{"formula": "Mg4Bi2O", "sg": "I4/mmm", "xc": "HSE06", "calculated energy band gap [eV]": 0.3}
{"formula": "Ga2SbPAs2", "sg": "Imm2, orthorhombic", "xc": "AK13", "remark": "doubtful: the gap is so narrow that the bands may be inverted", "average electron effective mass [m₀]": 0.22}
{"formula": "AgNaMnTe2", "sg": "F222, orthorhombic", "xc": "PBEsol", "crystal density [g/cm3]": 5.602, "mean NN distance [Å]": 2.912, "lattice parameter a [Å]": 5.985, "cell parameter along the b axis [Å]": 5.989, "c lattice constant [Å]": 14.59, "average Na-site bond length (8 nearest neighbors) [Å]": 3.536}
{"formula": "CdBi2O6", "sg": "P-31m, trigonal", "xc": "PBEsol+U", "density of electronic states g(E) within roughly 0.2 eV on either side of the Fermi level [states/eV per atom]": 0.307}
{"formula": "In5Au2SnSb", "sg": "Imm2, orthorhombic", "xc": "OFR2", "density of electronic states g(E) within roughly 0.2 eV on either side of the Fermi level [states/eV per atom]": 0.396}
{"formula": "Ir2NiCuAl6", "sg": "Amm2, orthorhombic", "case": "at a pressure of 2.5 GPa", "xc": "vdW-DF-C09", "density of electronic states g(E) within roughly 0.2 eV on either side of the Fermi level [states/eV per atom]": 0.334}
{"formula": "rhombohedral BaBiO3", "case": "ε_[0001] = -1%, uniaxial", "xc": "SCAN+rVV10", "atomic volume [Å³/atom]": 16, "observed": "unstrained BaBiO3 (R-3): volume 16.52 Å³/atom (diffraction)"}
{"formula": "Nb6AgPd3", "sg": "Amm2, orthorhombic", "xc": "r2SCAN", "B0 [GPa]": 179}
{"formula": "InGa4NAs4", "sg": "R3m", "xc": "PET-MAD-S 1.6 (machine-learned potential)", "Voigt–Reuss–Hill shear modulus [GPa]": 41.79, "Young's modulus (Voigt–Reuss–Hill average) [GPa]": 105.0, "elastic stiffness coefficient c11 [GPa]": 136.4, "elastic stiffness coefficient c12 [GPa]": 42.21, "elastic stiffness coefficient c13 [GPa]": 35.19, "elastic stiffness coefficient c33 [GPa]": 149.8}
{"formula": "Sc2O3", "sg": "Pbcn, orthorhombic", "xc": "GW (G₀W₀@r2SCAN)", "calculated energy band gap [eV]": 5.9, "observed": "Sc2O3 (cubic, Ia-3): band gap 6.0 eV"}
{"formula": "NaAgZn2F6", "sg": "P4/mmm, tetragonal", "xc": "HSE06", "calculated direct band gap [eV]": 4.912}
{"formula": "Ta2Mo4C3", "sg": "C2/m, monoclinic", "case": "C2/m configuration, 39% heteroatomic pairs", "xc": "r2SCAN", "density of electronic states g(E) within roughly 0.2 eV on either side of the Fermi level [states/eV per atom]": 0.425, "total energy with respect to the C2/m configuration with 50% unlike-atom pairs [meV per atom]": 1.070}